| formula | symmetry | system | functional | remark | result | measured |
|---|---|---|---|---|---|---|
| LaYCd2 | Fm-3m | - | PBEsol | - | average DOS within approximately ±0.2 eV of the Fermi level 1.377 states/eV per atom; avg. Fermi velocity v$_{F}$ 2.287 10⁵ m/s; Voigt–Reuss–Hill shear modulus 19.79 GPa; VRH-averaged elastic modulus E 53.01 GPa; C11 66.95 GPa; C12 49.11 GPa | - |
| hexagonal Sc$_{4}$C$_{2}$SbP | P$\bar{6}$m2, No. 187 | - | r²SCAN-L | - | average DOS within approximately ±0.2 eV of the Fermi level 0.239 states/eV per atom | - |
| B19 RhMo | - | - | HSE06 | - | average DOS within approximately ±0.2 eV of the Fermi level 0.607 states/eV per atom; avg. Fermi velocity v$_{F}$ 6.325 10⁵ m/s | - |
| trigonal TiWSi$_{3}$C$_{5}$ | P3m1, No. 156 | uniaxially strained by -2.4% along [11$\bar{2}$0], zero transverse strain | SCAN+rVV10 | doubtful: the cells may differ in a second way, such as a distortion that only some of them made, so their differences needn't come from the stated change | average DOS within approximately ±0.2 eV of the Fermi level 0.223 states/eV per atom; strain energy 5.325 meV per atom; stress along the uniaxial loading direction (positive for tension) -9.064 GPa | - |
| tetragonal GaIr$_{2}$Ti | I4/mmm, No. 139 | - | MS0 | - | average DOS within approximately ±0.2 eV of the Fermi level 0.236 states/eV per atom; avg. Fermi velocity v$_{F}$ 7.711 10⁵ m/s | - |
| tetragonal CuPd$_{2}$Ti | I4/mmm, No. 139 | - | HSE06 | - | average DOS within approximately ±0.2 eV of the Fermi level 0.389 states/eV per atom; avg. Fermi velocity v$_{F}$ 5.104 10⁵ m/s | - |
| tetragonal Nb$_{3}$Ta$_{2}$Ti | P4/mmm, No. 123 | [110] axis strained uniaxially by +1.5% | OFR2 | - | average DOS within approximately ±0.2 eV of the Fermi level 1.656 states/eV per atom; strain energy 1.236 meV per atom; stress along the uniaxial loading direction (positive for tension) 1.435 GPa | - |
| tetragonal InTi$_{3}$Si$_{2}$ | P4/mmm, No. 123 | - | r2SCAN | - | average DOS within approximately ±0.2 eV of the Fermi level 0.580 states/eV per atom; direction-averaged Drude plasma frequency 3.954 eV; unscreened plasma energy in the basal plane 4.483 eV; Drude plasma energy ħω_p along the c axis 2.586 eV; direction-averaged ρλ 13.94 10⁻¹⁶ Ω m²; (ρλ)_ab 10.79 10⁻¹⁶ Ω m² | - |
| tetragonal Ag$_{3}$Ni$_{2}$Rh | P4/mmm, No. 123 | lattice parameters set to RhNi$_{2}$Zn$_{3}$ values | PBEsol+SOC | - | average DOS within approximately ±0.2 eV of the Fermi level 1.279 states/eV per atom; highest spin magnetic moment among all atomic sites 0.488 μB; maximum absolute m$_{orb}$ over all atomic sites 0.056 μB | - |
| orthorhombic ZnCa | Cmcm, No. 63 | - | HSE06 | - | average DOS within approximately ±0.2 eV of the Fermi level 0.612 states/eV per atom; avg. Fermi velocity v$_{F}$ 5.565 10⁵ m/s | - |
| FeAl | Pm-3m | - | LDA+SOC | - | average DOS within approximately ±0.2 eV of the Fermi level 1.151 states/eV per atom; highest spin magnetic moment among all atomic sites 0.708 μB; maximum absolute m$_{orb}$ over all atomic sites 0.041 μB | ordered moment 0 μB (for Fe) |
| monoclinic PtV | P2$_{1}$/m, No. 11 | lattice parameters set to VNi values | PBEsol | - | average DOS within approximately ±0.2 eV of the Fermi level 0.746 states/eV per atom; avg. Fermi velocity v$_{F}$ 4.009 10⁵ m/s | - |
| orthorhombic ZnCdPt$_{2}$ | Pmmm, No. 47 | lattice parameters set to Pt$_{2}$AgZn values | LDA | - | average DOS within approximately ±0.2 eV of the Fermi level 0.242 states/eV per atom; avg. Fermi velocity v$_{F}$ 10.10 10⁵ m/s | - |
| tetragonal Mn$_{2}$ScSi$_{2}$ | I4/mmm, No. 139 | lattice parameters set to DyMn$_{2}$Si$_{2}$ values | TM | - | average DOS within approximately ±0.2 eV of the Fermi level 0.585 states/eV per atom; spin polarization near E$_{F}$ -26.21 %; highest spin magnetic moment among all atomic sites 2.059 μB | - |
| TiNi4Au | F-43m | - | r2SCAN | - | average DOS within approximately ±0.2 eV of the Fermi level 0.611 states/eV per atom | - |
| tetragonal CuCd | P4/mmm, No. 123 | - | r2SCAN | - | average DOS within approximately ±0.2 eV of the Fermi level 0.245 states/eV per atom; avg. Fermi velocity v$_{F}$ 14.29 10⁵ m/s | - |